DFT results

compound & symmetry & case & method & result & measured \\
\hline
Pb4As3 & R-3m & spin-orbit: if heavy & Eliashberg theory (on r2SCAN's linear response, with PBEsol's spin-orbit correction) & superconducting transition temperature from isotropic Eliashberg theory 1.4 K; T_c (anisotropic Eliashberg, r2SCAN, any SOC correction included) 1.5 K; dimensionless e-ph coupling constant 0.60; Allen-Dynes logarithmic average frequency ω_ln (r2SCAN, any SOC correction included) 8.4 meV; Sommerfeld constant from r2SCAN with any spin-orbit coupling correction included 9.48 mJ/(mol K²); defect-free London length λ_L calculated with r2SCAN, including the spin-orbit correction if any 67 nm & - \\
MgV2O6 & No. 2 & - & r2SCAN+U with the gap of HSE06, with independent particles & optical constant k of the film at 248 nm 0.81; n_film(248 nm) 2.99 & - \\
Ga2SbP & No. 115 & - & HSE06 & computed direct gap E_g^dir 0.82 eV; density 4.97 g cm⁻³; E_compound − E_competing phases 78 meV/atom & - \\
SrNiN & No. 131 & - & r2SCAN & density 5.36 g cm⁻³; atomisation energy per atom 4.38 eV per atom & - \\
Ca2MgCl6 & No. 12 & temperature: 300 & r2SCAN+U+rVV10 & highest directional κ_L at 300 K (vdW-corrected r²SCAN+U) 3.4 W/m·K; average lattice thermal conductivity of the isotopically pure crystal at 300 K (BTE, r2SCAN+U) 2.36 W/m·K; Γ_4ph/Γ_total of heat-carrying phonons at 300 K (r2SCAN+U, BTE) 17.0 %; phonon mean free path at 50% cumulative lattice thermal conductivity at 300 K (BTE, r2SCAN+U) 10.7 nm; κ_ph,a (300 K, r2SCAN+U BTE) 1.92 W/m·K; κ_lat,b (300 K, BTE, r²SCAN+U) 2.98 W/m·K & - \\
K2GdCl5 & No. 62 & - & r2SCAN+rVV10 & density 3.27 g cm⁻³; E_compound − E_competing phases -39 meV/atom; atomisation energy per atom 4.14 eV per atom & - \\
BiCuTe2 & Pnma & - & r2SCAN+rVV10 & density 7.38 g cm⁻³; E_compound − E_competing phases 50 meV/atom; atomisation energy per atom 3.06 eV per atom & - \\
TlYS2 & No. 166 & - & r2SCAN & electronic contribution to the dielectric constant from r2SCAN 6.50 & - \\
ScPt2Si & No. 63 & - & r2SCAN with the coupling to phonons & electronic specific heat coefficient γ calculated with r2SCAN 3.00 mJ/(mol K²) & - \\
B3 BeTe & - & - & HSE06 & computed direct gap E_g^dir 4.47 eV; density 5.07 g cm⁻³; E_compound − E_competing phases -500 meV/atom & smallest direct gap = 4.2 eV, density = 5.09 g/cm³ (zincblende, calculated density) \\
Sc5Pt2 & No. 15 & - & r2SCAN & volume 21.8 A^3/atom & - \\
Y3Pd2In3 & No. 189 & (11-20) surface & r2SCAN & surface formation energy 1.18 J m⁻² & - \\
CuCdAlTe3 & No. 8 & - & r2SCAN+rVV10 & bulk elastic modulus 52 GPa & - \\
Li2CaGeO4 & I-42m & - & r2SCAN & static k value 9.5 & - \\
Y5AuSe4 & No. 87 & - & r2SCAN+rVV10 & density 6.57 g cm⁻³; E_compound − E_competing phases 4 meV/atom; atomisation energy per atom 5.49 eV per atom; density of states at the Fermi level 0.27 per eV per atom & - \\
Cu2MgSiSeS3 & Cm & - & r2SCAN & bulk elastic modulus 77 GPa & - \\
Y2Ni12P7 & No. 174 & - & r2SCAN & r2SCAN superconducting coherence length in the clean limit 918 nm; λ_L (clean limit, r2SCAN) 118 nm; r2SCAN product λ⟨ω²⟩ of EPC constant and mean square phonon frequency 206 meV²; electron-phonon-coupling-weighted log-average phonon energy 17.2 meV & - \\
Cu15Si4 & No. 220 & - & Meep, on r2SCAN & polarization extinction ratio (PER) of the wire grid at 248 nm 21.7 dB; wire-grid transmission for the passed polarisation at 248 nm 44 % & - \\
Sc2HfN3 & No. 164 & - & phonons alone in PBEsol, at 300 K, with spin-orbit coupling & phonon-limited electrical resistivity at 300 K including spin-orbit coupling 12.58 μΩ·cm; electron λ_mfp (300 K, with SOC) 12.2 nm & - \\
HfNiBe4 & P-6m2 & - & the Boltzmann equation for a metal (r2SCAN, scaled by Ziman's formula, with PBEsol's spin-orbit correction) & phonon-limited resistivity at 77 K from the Ziman formula (r2SCAN, including any spin-orbit correction) 2.31 μΩ·cm & - \\
MgZn4S5 & No. 156 & - & an independent-particle absorption spectrum (r2SCAN, shifted to HSE06's gap) & computed offset of the absorption edge above E_g 0.07 eV; birefringence Δn at 589 nm 0.008; RI at 589 nm 2.30 & - \\
orthorhombic ZnSiN2 & - & carriers: electrons & HSE06 with spin-orbit coupling where it matters, over all directions & CBM effective mass 0.36 m_0 & - \\
KSbP2S6 & No. 4 & (100) surface & r2SCAN & surface formation energy 0.15 J m⁻² & - \\
Nd2Mo4O15 & No. 2 & - & HSE06 & volume 15.6 A^3/atom & volume = 15.33 Å³/atom (293 K, diffraction) \\
Lu(SeO3)Cl & No. 62 & - & r2SCAN & net magnetization 0.00 μ_B/atom & - \\
In5SnSb3Te & P1 & (03-1) surface & r2SCAN+rVV10 & surface formation energy 0.53 J m⁻² & - \\
Ag2Ga2TeSe3 & No. 5 & wavelength: 10600 & crystal optics for second-harmonic generation (r2SCAN's bands, shifted to HSE06's gap) & birefringent walk-off at the best phase-matching orientation for a 10600 nm pump 0.3 degrees; birefringence Δn at 10600 nm 0.036; short-wavelength phase-matching limit of the SHG output 1704 nm & - \\
GeSiTe3 & No. 14 & temperature: 300 & Boltzmann equation in r2SCAN+D4 & isotropic average of the lattice thermal conductivity tensor at 300 K (Boltzmann transport, r2SCAN meta-GGA) 0.61 W/m·K; lattice thermal conductivity along the least conductive direction at 300 K (dispersion-corrected r2SCAN) 0.379 W/m·K; ratio of largest to smallest principal lattice thermal conductivity at 300 K from the phonon Boltzmann equation at the r²SCAN level 2.72; mean phonon Γ/ω (r2SCAN+vdW, 300 K) 2.6 %; relative coherence contribution to the lattice thermal conductivity at 300 K (BTE, r2SCAN) 14.34 % & - \\
C15 LuFe2 & No. 227 & - & r2SCAN & G-modulus 26 GPa; Young's modulus (Y) 71 GPa & - \\
YTiB4 & No. 191 & - & r2SCAN & bulk elastic modulus 206 GPa & - \\
NdB6 & No. 221 & (110) surface & r2SCAN & work function φ 3.72 eV & work function = 3.16 eV (single crystal, (110) face, 295 K, photoemission) \\
AgIn3As2S2 & No. 115 & gap: HSE06, wavelength: 589, thickness: 500 & r2SCAN+rVV10 with independent particles and HSE06's gap, at long wavelengths & independent-particle refractive index in the long-wavelength limit 3.023; long-wavelength birefringence in the independent-particle approximation 0.062 & - \\